Computed values

ZrWIr₆ in No. 187 | r2SCAN meta-GGA | volume per atom 14.9 A^3/atom
Zr₂AgAl₂ in No. 127 | r2SCAN meta-GGA | volume per atom 19.1 A^3/atom
Ba₂GaF₈ in No. 2 | r2SCAN meta-GGA | volume per atom 14.7 A^3/atom
Mg₃Pd₂Zn₇ in No. 166 | r2SCAN meta-GGA | volume per atom 16.0 A^3/atom
Sr₆Cr₂RuO₁₂ in No. 2 | r2SCAN+U | volume per atom 13.3 A^3/atom
Y2Sc3S4 in P-3m1 | r2SCAN meta-GGA | volume per atom 20.4 A^3/atom
FrLi₅(BO₃)₂ in No. 15 | r2SCAN meta-GGA | volume per atom 11.8 A^3/atom
Zr₂VGe₂ in No. 127 | r2SCAN meta-GGA | volume per atom 17.9 A^3/atom
U2Am3O10 in C2/m | r2SCAN+U | volume per atom 13.2 A^3/atom
TlGaGeTe₃ in No. 63 | r2SCAN+rVV10 | volume per atom 30.0 A^3/atom
La₄AsTe₇ in No. 115 | r2SCAN+rVV10 | volume per atom 30.9 A^3/atom
C₁₆H₂₀CaO₁₂P₂ in No. 2 | r2SCAN+rVV10 | volume per atom 9.5 A^3/atom
Rh₂PdSi in No. 123 | r2SCAN meta-GGA | volume per atom 13.6 A^3/atom
K2PdBr5 in I4mm | r2SCAN+rVV10 | volume per atom 32.2 A^3/atom
Li₆NiF₈ in No. 225 | r2SCAN+U | volume per atom 9.0 A^3/atom
KAsH in No. 12 | r2SCAN meta-GGA | volume per atom 23.4 A^3/atom
SnTa2O6 in C2/m | r2SCAN meta-GGA | volume per atom 14.5 A^3/atom; vs experiment: SnTa2O6 (Cc): volume 12.85 Å³/atom (diffraction)
C₁₈H₁₆CdN₁₄O₂ in No. 2 | r2SCAN+rVV10 | volume per atom 9.5 A^3/atom
BaAu2Si in Pm | r2SCAN meta-GGA | volume per atom 27.8 A^3/atom
C₁₄H₁₇N₃O₂ in No. 5 | r2SCAN+rVV10 | volume per atom 9.0 A^3/atom
FeNi9Zn2 in P4/mmm | r2SCAN meta-GGA | volume per atom 10.9 A^3/atom
Sc4HfCu5 in P4/mmm | r2SCAN meta-GGA | volume per atom 16.9 A^3/atom
MgPt₂In in No. 123 | r2SCAN meta-GGA | volume per atom 16.5 A^3/atom
MgPdPt₄Sb in No. 123 | r2SCAN meta-GGA | volume per atom 16.9 A^3/atom